Calculated properties

* intermetallic Ca$_{3}$YPt$_{4}$ (I4/mmm), -1.5% uniaxial strain along [001]: optB88-vdW mean density of states in a window of roughly ±0.2 eV centred on E$_{F}$ 0.307 states/eV per atom
* thiourea (CH$_{4}$N$_{2}$S) (Pnma), +2.4% uniaxial strain along [001]: r²SCAN+D3(BJ) volume per atom 10.6 Å3/atom [measured: unstrained CH4N2S (Pnma): volume = 11.27 Å³/atom (diffraction)]
* intermetallic V$_{2}$RuNi$_{3}$ (P4/mmm): r2SCAN meta-GGA elastic stiffness c33 355.9 GPa, elastic stiffness c44 147.1 GPa, polycrystalline Poisson's ratio ν (Hill average) 0.310, longitudinal sound velocity v$_{l}$ (polycrystalline) 6.548 km s⁻¹, transverse wave speed c$_{T}$ in a polycrystalline solid 3.437 km s⁻¹, Debye temperature from elastic constants 503.0 K
* intermetallic Nb$_{3}$Cr$_{8}$Zn (P3m1): PET-OMat-S (machine-learned potential) elastic stiffness c44 56.44 GPa, polycrystalline Poisson's ratio ν (Hill average) 0.348, longitudinal sound velocity v$_{l}$ (polycrystalline) 6.118 km s⁻¹, transverse wave speed c$_{T}$ in a polycrystalline solid 2.950 km s⁻¹, Debye temperature from elastic constants 413.0 K
* intermetallic V$_{6}$NiBi$_{2}$ (P-62m): DFT (PBEsol) B$_{0}$ 138 GPa
* IrCo6Pt5 (Cmmm): HSE06 hybrid DFT computed band-gap energy 0.00 eV
* intermetallic Hf$_{2}$ZnAl (P4/mmm): DFT-LDA volume per atom 17.2 Å3/atom
* CrB-type YGe (Cmcm): optB88-vdW formation energy per atom -0.88 eV per atom
* C$_{4}$N$_{5}$S$_{3}$ (P-1), at 6 GPa: r²SCAN+D3(BJ) volume per atom 11.2 Å3/atom [measured: C4N5S3 (P-1) at ambient pressure: volume = 14.26 Å³/atom (293 K, diffraction)]
* ordered Sb2S0.5Se0.5Te2, 2D sheet, +2% uniaxial strain along the shortest lattice vector: HSE06@PBE computed direct gap E$_{g}$,dir 1.137 eV
* YAuOS (Cmme), +2% biaxial strain in the (001) plane, other dimensions held: r2SCAN meta-GGA (remark: doubtful) orientationally averaged effective hole mass (harmonic average) 0.391 m_e
* MoSn4C5 (P3m1): PET-OMat-S (machine-learned potential) B$_{0}$ 132 GPa
* C$_{2}$H$_{3}$N (P2$_{1}$/c), at 6 GPa: DFT-LDA lowest optical phonon frequency at Γ (imaginary shown as negative) 117.4 cm⁻¹
* cobalt niobium oxide CoNb$_{2}$O$_{6}$ (C2/m): HSE06 hybrid DFT volume per atom 12.3 Å3/atom [measured: CoNb2O6 (Pbcn): volume = 11.32 Å³/atom (diffraction)]
* Cd$_{2}$SeTe (Pmn2$_{1}$): DFT-LDA Voigt–Reuss–Hill shear modulus 15.81 GPa, Hill-averaged Young's modulus 42.91 GPa, polycrystalline Poisson's ratio ν (Hill average) 0.357, longitudinal sound velocity v$_{l}$ (polycrystalline) 3.475 km s⁻¹, transverse wave speed c$_{T}$ in a polycrystalline solid 1.638 km s⁻¹
* strontium bismuth selenide Sr$_{3}$Bi$_{2}$Se$_{6}$ (R-3m): MACE-MPA-0+D3(BJ) (machine-learned potential) (remark: without LO-TO splitting) highest Γ-point phonon frequency 196 cm⁻¹
* BeCu3O4 (P-43m): N12 (remark: doubtful: the cell is unstable against strain in DFT) B$_{0}$ 170 GPa
* intermetallic Co$_{3}$CuIn$_{2}$ (P3m1), at 4.5 GPa: DFT (PBEsol) mean density of states in a window of roughly ±0.2 eV centred on E$_{F}$ 1.082 states/eV per atom, spin polarization near the Fermi level -64.38 %, largest local magnetic moment (spin contribution) 1.614 μB
* L12 PtNi$_{3}$, -1.5% uniaxial strain along [110]: PET-OMat-S (machine-learned potential) volume per atom 12.0 Å3/atom
* silver bismuth oxide Ag$_{3}$BiO$_{4}$ (Aem2): MACE-MPA-0 (machine-learned potential) (remark: doubtful) B$_{0}$ 47 GPa
* intermetallic SrLi$_{6}$Zn$_{4}$ (P-6m2): r²SCAN+rVV10+SOC mean density of states in a window of roughly ±0.4 eV centred on E$_{F}$ 0.448 states/eV per atom
* intermetallic CoNiPt$_{2}$ (P-6m2): EAM (force field) elastic stiffness c44 54.02 GPa, polycrystalline Poisson's ratio ν (Hill average) 0.387, longitudinal sound velocity v$_{l}$ (polycrystalline) 4.275 km s⁻¹, transverse wave speed c$_{T}$ in a polycrystalline solid 1.836 km s⁻¹, Debye temperature from elastic constants 265.4 K
* tungsten aluminum oxide WAlO$_{4}$ (Cmmm), +0.75% uniaxial strain along [010]: DFT (PBEsol) volume per atom 10.0 Å3/atom [measured: unstrained WAlO4 (C2/m): volume = 9.78 Å³/atom (diffraction)]
* C15H10O2 (P-1), at 4.5 GPa: rVV10 electron band mass 1.32 m_e
* NaCuSe (P63/mmc): DFT (PBEsol) formation energy per atom -0.60 eV per atom
* NbGe$_{2}$O$_{6}$ (P-31m): DFT (PBEsol) (remark: without LO-TO splitting) highest Γ-point phonon frequency 673 cm⁻¹
* SrCdH$_{4}$F$_{8}$ (F222): r2SCAN meta-GGA formation energy per atom -2.42 eV per atom
* intermetallic WIr$_{2}$Co (Ama2): HSE06 hybrid DFT (remark: doubtful; without LO-TO splitting) highest Γ-point phonon frequency 267 cm⁻¹
* Hf$_{3}$S$_{5}$Se (Cm): PET-MAD-S 1.6+D3(BJ) (machine-learned potential) lowest optical phonon frequency at Γ (imaginary shown as negative) 52.84 cm⁻¹
* HfTa2Rh3Zn6 (Cmm2): DFT-LDA mean density of states in a window of roughly ±0.4 eV centred on E$_{F}$ 0.506 states/eV per atom
* Ag5Mn2Sb (I4mm): r2SCAN meta-GGA mean density of states in a window of roughly ±0.2 eV centred on E$_{F}$ 0.388 states/eV per atom, largest local magnetic moment (spin contribution) 4.399 μB
* intermetallic TiCu$_{2}$Ga$_{5}$ (I4/mmm): r2SCAN meta-GGA mean density of states in a window of roughly ±0.2 eV centred on E$_{F}$ 0.264 states/eV per atom